Simulation summary

Task: estimate the r2SCAN+rVV10 result for tetragonal Na3WO4Cl (P4/nmm).
Answer: unit cell dimension a 7.419 Å and unit-cell parameter c 5.271 Å
Experiment gives it a = 7.518, c = 5.36 Å (293 K, diffraction).

Task: estimate the r2SCAN+D4 result for monoclinic Ba2CuTeO6 (C2/m) (remark: the highest of several in any direction; with HSE06's ε∞).
Answer: longitudinal optical phonon frequency at the Γ point 728 cm-1